DFT results

vdW-DF2 run on skutterudite cobalt triarsenide finished: a-axis length = 8.582 Å [observed: a = 8.208 Å (D0_2)]
PBE0 run on Gd₅Si₃ (space group P6₃/mcm, No. 193) finished: a-axis length = 8.610 Å, cell length c = 6.388 Å [observed: a = 8.51 Å]
B3LYP run on KCu₄AsS₄ (space group P2₁, No. 4) (remark: it relaxed far from the starting structure) finished: a-axis length = 6.753 Å, unit-cell edge length b = 6.690 Å, cell length c = 10.296 Å, crystallographic angle β = 106.16 degrees
OFR2 run on alpha-nickel(II) sulfide (space group P6₃/mmc, No. 194) finished: a-axis length = 3.415 Å, cell length c = 5.154 Å [observed: a = 3.42, c = 5.3 Å (β, B8)]
BLYP run on CsCl-type HfRu finished: a-axis length = 3.287 Å [observed: a = 3.225 Å (diffraction)]
HSE06+D3 run on chalcopyrite silver indium telluride finished: a-axis length = 6.411 Å, cell length c = 12.586 Å [observed: a = 6.43, c = 12.64 Å (chalcopyrite, polycrystal, X-ray powder diffraction)]
DFT (PBEsol) run on YB4 (space group P4/mbm) finished: a-axis length = 7.063 Å, cell length c = 3.990 Å [observed: a = 7.098, c = 4.018 Å (UB4 type, 298 K)]
DFT (PBEsol) run on rhombohedral bismuth ferrite (space group R3c, No. 161) finished: a-axis length = 5.544 Å, cell length c = 13.649 Å [observed: a = 5.581, c = 13.876 Å (rhombohedral perovskite, powder, calcined at 800 C, multiphase sample, XRD Rietveld)]
r2SCAN+D3 run on pyrite-type NiSe2 (space group Pa-3) finished: a-axis length = 5.982 Å [observed: a = 5.96 Å (powder)]
revPBE+D3 run on NaBH₄ (sodium borohydride) (space group P4₂/nmc, No. 137) finished: a-axis length = 4.226 Å, cell length c = 5.761 Å [observed: a = 4.332 Å (low-temperature tetragonal, below 190 K, X-ray diffraction)]
r2SCAN+D4 run on C15 HfCo₂ (space group Fd3̄m, No. 227) finished: a-axis length = 6.877 Å [observed: a = 6.896 Å (C15, 298 K)]
r2SCANh run on Ag3PO4 (space group P-43n) finished: a-axis length = 6.014 Å [observed: a = 6 Å (cubic, H2_1 type)]
SCAN run on spinel magnesium chromite finished: a-axis length = 8.314 Å [observed: a = 8.32 Å (H1_1 (spinel type), diffraction)]
r2SCANh run on bixbyite-type thulium(III) sulfide finished: a-axis length = 12.479 Å [observed: a = 12.449 Å (θ, Mn2O3 type)]
r2SCAN0 run on marcasite-type osmium diphosphide finished: a-axis length = 5.072 Å, unit-cell edge length b = 5.878 Å, cell length c = 2.910 Å [observed: a = 5.084, b = 5.874, c = 2.904 Å (120 K, diffraction, on the paper's own axes)]
DFT (PBE) run on β-K2SO4-type barium orthosilicate finished: a-axis length = 7.551 Å, unit-cell edge length b = 5.861 Å, cell length c = 10.384 Å [observed: a = 7.513, b = 5.772, c = 10.225 Å (diffraction, on the paper's own axes)]
revPBE run on rhombohedral perovskite cesium germanium bromide (remark: it relaxed far from the starting structure) finished: a-axis length = 8.206 Å, cell length c = 12.489 Å [observed: a = 7.905, c = 9.976 Å (powder X-ray diffraction)]
DFT-LDA run on 6H-perovskite Ba₃ZnSb₂O₉ finished: a-axis length = 5.767 Å, cell length c = 14.301 Å [observed: a = 5.857 Å (6-layer polytype, 295 K, powder X-ray diffraction)]
DFT (PBE) run on ferroelectric tin thiohypodiphosphate finished: a-axis length = 6.667 Å, unit-cell edge length b = 7.701 Å, crystallographic angle β = 123.91 degrees [observed: a = 6.523 Å (293 K, X-ray powder diffraction, on the paper's own axes)]
PBE+D3 run on vacancy-ordered double perovskite cesium tellurium bromide (space group Fm3̄m, No. 225) finished: a-axis length = 10.975 Å [observed: a = 10.916 Å (single crystal, 293 K, single-crystal X-ray diffraction)]
DFT-LDA run on TaPt₃ (space group P2₁/m, No. 11) finished: a-axis length = 4.840 Å, unit-cell edge length b = 5.505 Å, cell length c = 9.220 Å, crystallographic angle β = 100.61 degrees
AM05 run on Tl₆SeI₄ (thallium selenoiodide) (space group P4/mnc, No. 128) finished: a-axis length = 9.344 Å, cell length c = 9.798 Å [observed: a = 9.18, c = 9.68 Å]
DFT (PBEsol) run on Rb2In2(Te4O10)(TeO3)2 (space group P-1) finished: a-axis length = 5.781 Å, unit-cell edge length b = 7.567 Å, cell length c = 11.084 Å, unit cell angle ∠(b, c) = 79.00 degrees, crystallographic angle β = 89.70 degrees, angle between the a and b axes = 71.52 degrees
DFT (PBE) run on Cr₃C₂ (chrome carbide) (space group Pnma, No. 62) finished: a-axis length = 5.481 Å, unit-cell edge length b = 2.789 Å, cell length c = 11.464 Å [observed: a = 5.533, b = 2.829, c = 11.472 Å (diffraction, on the paper's own axes)]
r2SCAN meta-GGA run on Tl3PS4 (space group Pnma) finished: a-axis length = 8.907 Å, unit-cell edge length b = 10.946 Å, cell length c = 9.104 Å [observed: a = 8.733, b = 10.849, c = 8.959 Å (diffraction, on the paper's own axes)]
r2SCAN+rVV10 run on SrGa₂S₄ (strontium thiogallate) (space group Fddd, No. 70) finished: a-axis length = 12.203 Å, unit-cell edge length b = 20.492 Å, cell length c = 20.821 Å [observed: a = 12.222, b = 20.501, c = 20.843 Å (orthorhombic layered, single crystal, 293 K, Fddd setting, single-crystal XRD, on the paper's own axes)]
HSE06+D3 run on Cs₂Ag₂TiS₄ (space group P4₂/mcm, No. 132) finished: a-axis length = 5.944 Å, cell length c = 13.374 Å [observed: a = 6.024, c = 13.566 Å (153 K, X-ray diffraction)]
HSE06 hybrid DFT run on GdAs (space group Fm-3m) finished: a-axis length = 5.887 Å [observed: a = 5.854 Å]
DFT (PBE) run on delta-CsPbI3 (space group Pnma) finished: a-axis length = 10.887 Å, unit-cell edge length b = 4.891 Å, cell length c = 18.210 Å [observed: a = 10.45, b = 4.796, c = 17.76 Å (295 K, diffraction, on the paper's own axes)]
rev-vdW-DF2 run on RhAs₃ (rhodium triarsenide) (space group Im3̄, No. 204) finished: a-axis length = 8.532 Å [observed: a = 8.443 Å (skutterudite, 298 K)]
DFT (PBEsol) run on rhombohedral bismuth finished: a-axis length = 4.525 Å, cell length c = 11.645 Å [observed: a = 4.55, c = 11.86 Å (trigonal)]
SCAN run on chalcostibite CuSbS2 (space group Pnma) finished: a-axis length = 6.081 Å, unit-cell edge length b = 3.793 Å, cell length c = 14.472 Å [observed: a = 6.018, b = 3.796, c = 14.495 Å (diffraction, on the paper's own axes)]